crystal, space group, theory, result, expt.
AuSn4Sb2, C2/m, r²SCAN+rVV10, main component V_zz of the EFG tensor at Sb 7.79 ×10²¹ V/m²; η of the EFG at Sb 0.13; magnitude of the Sb quadrupole coupling constant 102 MHz; highest-frequency Sb NQR line 30.6 MHz, -
AgPbPuCl6, P42nm, r²SCAN+U, magnetic moment 0.56 Bohr magnetons per atom, -
PbIn2ThTe4, P2/m, r²SCAN+rVV10, mean Bader basin volume V_Bader of Pb 27.9 Å^3; mean Bader basin volume V_Bader of In 29.8 Å^3; mean Bader basin volume V_Bader of Th 24.7 Å^3; mean Bader basin volume V_Bader of Te 42.5 Å^3, -
Y4Pt3, R-3, r2SCAN, average volume per atom 23.4 Å³/atom, -
KPaV2O8, P-3m1, r2SCAN, average volume per atom 18.1 Å³/atom, -
CaMgAg4Al2, R-3m, r2SCAN, electronic DOS at the Fermi energy 0.34 per eV per atom, -
monoclinic ZnSiO3 pyroxene, -, r2SCAN, bulk elastic modulus 87 GPa, "bulk modulus 73.9 GPa (single crystal, single-crystal X-ray P-V data to 1.92 GPa)"
Sc5Mg2Fe2, Cmce, r2SCAN, N_3d(E_F) of Sc in states/(eV·Sc atom) 0.78; N_3d(E_F) of Fe in states/(eV·Fe atom) 0.40, -